DFT results

With PBE, we obtain for Nb₂Co₃Ga [P6₃/mmc, No. 194] a maximum site-projected spin moment of 0.000 μ_B.
With PBEsol, we obtain for Fe₄CoO₅ [I4/mmm, No. 139] an a-axis length of 2.992 Å, a c-axis lattice parameter of 21.22 Å, a D_calc of 6.335 g/cm³, an average nearest-neighbor distance ⟨d_NN⟩ of 2.093 Å, a shortest O–X distance (X in the first shell) of 2.043 Å and a maximum first-shell bond length around oxygen of 2.196 Å.
Calculations on BaSrYTaO₆ [F4̄3m, No. 216] with PBE yield an average volume per atom of 15 Å³/atom.
With optB88-vdW, we obtain for rock-salt HfN [Fm3̄m, No. 225] an elastic stiffness coefficient c44 of 113.0 GPa, a Poisson's ratio ν_H in the Hill approximation of 0.263, a v_L (polycrystal) of 5.903 km/s, a transverse elastic wave velocity in the polycrystal of 3.349 km/s and a θ_D from elastic constants of 490.9 K. Experimentally, it has a C44 of 150 GPa (295 K, neutron scattering), a Poisson's ratio of 0.28 (sound velocity) and a Debye temperature of 421 K (calorimetric).
Calculations on SnSi2Ge3 [P3m1] (-0.5% biaxial strain in the (0001) plane) with r²SCAN yield a strain energy of 0.717 meV atom⁻¹ and an average in-plane stress (tensile positive) of -0.861 GPa.
With PBEsol, we obtain for Sr₂ZrSnO₆ [P4/m, No. 83] (-1% biaxial strain in the (001) plane) an a-axis length of 5.644 Å, a c-axis lattice parameter of 4.172 Å, a D_calc of 6.013 g/cm³, an average nearest-neighbor distance ⟨d_NN⟩ of 2.159 Å, a shortest Sn–X distance (X in the first shell) of 2.033 Å and a maximum first-shell bond length around tin of 2.086 Å.
With PBE, we obtain for TaC [P63/mmc] (remark: without LO-TO splitting) a top zone-centre optical mode of 696 1/cm.
Calculations on NiAg₃In₈ [C2, No. 5] (+1% uniaxial strain along [001]) with PBEsol yield an average volume per atom of 21 Å³/atom.
Calculations on Fe₂CoNi [P4/mmm, No. 123] (+1% biaxial strain in the (001) plane) with r²SCAN yield a net magnetic moment μ of 2.2 μB per atom.
With PBEsol, we obtain for Y2ScAlO6 [P-6m2] (at 3 GPa) a relative change in volume ΔV/V_0 of -1.674 %.
Calculations on InGaN₂ [P3m1, No. 156] (-3% uniaxial strain along [1-100]) with GFN1-xTB (tight binding) yield an average volume per atom of 15 Å³/atom.
With r²SCAN, we obtain for pyrochlore Y₂Mn₂O₇ a maximum site-projected spin moment of 2.970 μ_B.
With LDA, we obtain for HfMoN₂ [P6̄m2, No. 187] (remark: doubtful: it includes the strain energy of another functional's geometry) a formation enthalpy of -1.3 eV/atom.
With vdW-DF-cx, we obtain for NbSbBr [P3m1, No. 156] an average volume per atom of 24 Å³/atom.
Calculations on W₂S₃Te [Pmc2₁, No. 26] with PBE (remark: doubtful) yield an average electron effective mass of 0.54 m₀.
Calculations on InF₃ [Pm3̄m, No. 221] (-3% biaxial strain in the (110) plane) with LDA yield an average electron effective mass of 0.41 m₀.
Calculations on ZrSe2 [P42/nmc] with PW91 yield a calculated smallest direct gap of 0.496 eV. In the lab, ZrSe2 (P-3m1) shows a smallest direct gap of 1.61 eV.
Calculations on ScGe₂GaSe₅ [P3m1, No. 156] with rVV10 yield an a-axis length of 3.938 Å, a c-axis lattice parameter of 15.89 Å, a D_calc of 5.095 g/cm³ and an average nearest-neighbor distance ⟨d_NN⟩ of 2.706 Å.
Calculations on BiCoO₃ [R3c, No. 161] with PBEsol yield an average volume per atom of 11 Å³/atom.
With r²SCAN, we obtain for AgIn₃ [P6₃/mmc, No. 194] a formation enthalpy of 0.1 eV/atom.
With rev-vdW-DF2, we obtain for TlAl₂CP [P4mm, No. 99] (remark: without LO-TO splitting) a top zone-centre optical mode of 609 1/cm.
Calculations on alpha-NiS [P6₃/mmc, No. 194] with PBE (remark: without LO-TO splitting) yield a top zone-centre optical mode of 273 1/cm. In experiments on NiS (R3m), the highest zone-centre phonon is 370 cm⁻¹ (Raman).
Calculations on YBaPI₂ [P6̄m2, No. 187] (at 6 GPa) with r2SCAN+rVV10 yield a calculated smallest direct gap of 0.851 eV.
Calculations on YGdCuO₄ [Cmcm, No. 63] with MACE-MPA-0 (machine-learned potential) yield an average volume per atom of 13 Å³/atom.